We ran r2SCAN+U on GeW2O6 in P42/mnm, tetragonal (temperature: 300) (remark: without scattering by spins) and found that its lattice thermal conductivity in its best direction at 300 K by the Boltzmann equation in r2SCAN+U is 15.55 W/(m K), its mean lattice thermal conductivity with one isotope of each element at 300 K by the Boltzmann equation in r2SCAN+U is 14.39 W/(m K), its lattice thermal conductivity along a at 300 K by the Boltzmann equation in r2SCAN+U is 15.55 W/(m K), its lattice thermal conductivity along b at 300 K by the Boltzmann equation in r2SCAN+U is 15.55 W/(m K) and its lattice thermal conductivity along c at 300 K by the Boltzmann equation in r2SCAN+U is 11.48 W/(m K).

When Mn2HfO6 in P-31m, trigonal (temperature: 300) is calculated with r2SCAN+U (remark: without scattering by spins), the lattice thermal conductivity in its best direction at 300 K by the Boltzmann equation in r2SCAN+U is 21.95 W/(m K), the mean lattice thermal conductivity with one isotope of each element at 300 K by the Boltzmann equation in r2SCAN+U is 21.03 W/(m K), the lattice thermal conductivity along a at 300 K by the Boltzmann equation in r2SCAN+U is 21.95 W/(m K), the lattice thermal conductivity along b at 300 K by the Boltzmann equation in r2SCAN+U is 21.95 W/(m K) and the lattice thermal conductivity along c at 300 K by the Boltzmann equation in r2SCAN+U is 18.71 W/(m K).

When MnTiO4 in Cmmm (temperature: 300) is calculated with r2SCAN+U (remark: without scattering by spins), the lattice thermal conductivity in its best direction at 300 K by the Boltzmann equation in r2SCAN+U is 31.18 W/(m K), the mean lattice thermal conductivity with one isotope of each element at 300 K by the Boltzmann equation in r2SCAN+U is 22.72 W/(m K), the lattice thermal conductivity along a at 300 K by the Boltzmann equation in r2SCAN+U is 19.18 W/(m K), the lattice thermal conductivity along b at 300 K by the Boltzmann equation in r2SCAN+U is 17.41 W/(m K) and the lattice thermal conductivity along c at 300 K by the Boltzmann equation in r2SCAN+U is 31.18 W/(m K).

We ran r2SCAN+U on SrWO4 in P21/c (temperature: 300) and found that its lattice thermal conductivity in its best direction at 300 K by the Boltzmann equation in r2SCAN+U is 1.33 W/(m K), its mean lattice thermal conductivity with one isotope of each element at 300 K by the Boltzmann equation in r2SCAN+U is 1.16 W/(m K), its share of the heat-carrying phonons' scattering that is by four-phonon collisions at 300 K by the Boltzmann equation in r2SCAN+U is 14.7 %, its free path beyond which half of the heat is carried at 300 K by the Boltzmann equation in r2SCAN+U is 6.7 nm, its lattice thermal conductivity along a at 300 K by the Boltzmann equation in r2SCAN+U is 0.90 W/(m K) and its lattice thermal conductivity along b at 300 K by the Boltzmann equation in r2SCAN+U is 1.26 W/(m K). In the lab, SrWO4 (I41/a) shows a thermal conductivity of 3.133 W/(m K) (in the basal plane, 303.15 K, laser flash diffusivity with DSC specific heat).

We ran r2SCAN+U on molybdenum(III) oxide in R-3c, rhombohedral (temperature: 300, grain: 20) (remark: without scattering by spins) and found that its lattice thermal conductivity in its best direction at 300 K by the Boltzmann equation in r2SCAN+U is 41.02 W/(m K), its mean lattice thermal conductivity with one isotope of each element at 300 K by the Boltzmann equation in r2SCAN+U is 31.39 W/(m K), its lattice thermal conductivity along a at 300 K by the Boltzmann equation in r2SCAN+U is 24.45 W/(m K), its lattice thermal conductivity along b at 300 K by the Boltzmann equation in r2SCAN+U is 24.45 W/(m K) and its lattice thermal conductivity along c at 300 K by the Boltzmann equation in r2SCAN+U is 41.02 W/(m K).

We ran r2SCAN+U on Ni2SiO4 in Fd-3m (temperature: 300) (remark: without scattering by spins) and found that its lattice thermal conductivity in its best direction at 300 K by the Boltzmann equation in r2SCAN+U is 28.15 W/(m K), its mean lattice thermal conductivity with one isotope of each element at 300 K by the Boltzmann equation in r2SCAN+U is 28.90 W/(m K), its lattice thermal conductivity along a at 300 K by the Boltzmann equation in r2SCAN+U is 28.15 W/(m K), its lattice thermal conductivity along b at 300 K by the Boltzmann equation in r2SCAN+U is 28.15 W/(m K) and its lattice thermal conductivity along c at 300 K by the Boltzmann equation in r2SCAN+U is 28.15 W/(m K).

When MnPdPt2O6 in Cmmm, orthorhombic (temperature: 300, grain: 100) is calculated with r2SCAN+U (remark: without scattering by spins), the lattice thermal conductivity in its best direction at 300 K by the Boltzmann equation in r2SCAN+U is 38.68 W/(m K), the mean lattice thermal conductivity with one isotope of each element at 300 K by the Boltzmann equation in r2SCAN+U is 28.83 W/(m K), the lattice thermal conductivity along a at 300 K by the Boltzmann equation in r2SCAN+U is 26.67 W/(m K), the lattice thermal conductivity along b at 300 K by the Boltzmann equation in r2SCAN+U is 19.52 W/(m K) and the lattice thermal conductivity along c at 300 K by the Boltzmann equation in r2SCAN+U is 38.68 W/(m K).

When RaCu2O4 in Fmmm (temperature: 300) is calculated with r2SCAN+U, the lattice thermal conductivity in its best direction at 300 K by the Boltzmann equation in r2SCAN+U is 30.60 W/(m K), the mean lattice thermal conductivity with one isotope of each element at 300 K by the Boltzmann equation in r2SCAN+U is 13.45 W/(m K), the share of the heat-carrying phonons' scattering that is by four-phonon collisions at 300 K by the Boltzmann equation in r2SCAN+U is 10.6 %, the free path beyond which half of the heat is carried at 300 K by the Boltzmann equation in r2SCAN+U is 17.5 nm, the lattice thermal conductivity along a at 300 K by the Boltzmann equation in r2SCAN+U is 30.60 W/(m K) and the lattice thermal conductivity along b at 300 K by the Boltzmann equation in r2SCAN+U is 3.74 W/(m K).

When KCuRh2O4 in P-3m1, trigonal (temperature: 300) is calculated with r2SCAN+U, the lattice thermal conductivity in its best direction at 300 K by the Boltzmann equation in r2SCAN+U is 49.26 W/(m K), the mean lattice thermal conductivity with one isotope of each element at 300 K by the Boltzmann equation in r2SCAN+U is 39.10 W/(m K), the share of the heat-carrying phonons' scattering that is by four-phonon collisions at 300 K by the Boltzmann equation in r2SCAN+U is 13.1 %, the free path beyond which half of the heat is carried at 300 K by the Boltzmann equation in r2SCAN+U is 52.1 nm, the lattice thermal conductivity along a at 300 K by the Boltzmann equation in r2SCAN+U is 49.26 W/(m K) and the lattice thermal conductivity along b at 300 K by the Boltzmann equation in r2SCAN+U is 49.26 W/(m K).

We ran r2SCAN+U on CrB4O6N in P63mc, hexagonal (temperature: 300, grain: 20) (remark: without scattering by spins) and found that its lattice thermal conductivity in its best direction at 300 K by the Boltzmann equation in r2SCAN+U is 82.64 W/(m K), its mean lattice thermal conductivity with one isotope of each element at 300 K by the Boltzmann equation in r2SCAN+U is 73.55 W/(m K), its lattice thermal conductivity along a at 300 K by the Boltzmann equation in r2SCAN+U is 66.50 W/(m K), its lattice thermal conductivity along b at 300 K by the Boltzmann equation in r2SCAN+U is 66.50 W/(m K) and its lattice thermal conductivity along c at 300 K by the Boltzmann equation in r2SCAN+U is 82.64 W/(m K).

We ran r2SCAN+U on MgZnNi3O8 in R-3m, rhombohedral (temperature: 300) and found that its lattice thermal conductivity in its best direction at 300 K by the Boltzmann equation in r2SCAN+U is 24.36 W/(m K), its mean lattice thermal conductivity with one isotope of each element at 300 K by the Boltzmann equation in r2SCAN+U is 19.24 W/(m K), its share of the heat-carrying phonons' scattering that is by four-phonon collisions at 300 K by the Boltzmann equation in r2SCAN+U is 5.3 %, its free path beyond which half of the heat is carried at 300 K by the Boltzmann equation in r2SCAN+U is 53.2 nm, its lattice thermal conductivity along a at 300 K by the Boltzmann equation in r2SCAN+U is 24.36 W/(m K) and its lattice thermal conductivity along b at 300 K by the Boltzmann equation in r2SCAN+U is 24.36 W/(m K).

We ran r2SCAN+U on Fe2F7 in Imma, orthorhombic (temperature: 300) (remark: without scattering by spins) and found that its lattice thermal conductivity in its best direction at 300 K by the Boltzmann equation in r2SCAN+U is 2.66 W/(m K), its mean lattice thermal conductivity with one isotope of each element at 300 K by the Boltzmann equation in r2SCAN+U is 1.78 W/(m K), its lattice thermal conductivity along a at 300 K by the Boltzmann equation in r2SCAN+U is 1.89 W/(m K), its lattice thermal conductivity along b at 300 K by the Boltzmann equation in r2SCAN+U is 2.66 W/(m K) and its lattice thermal conductivity along c at 300 K by the Boltzmann equation in r2SCAN+U is 0.79 W/(m K).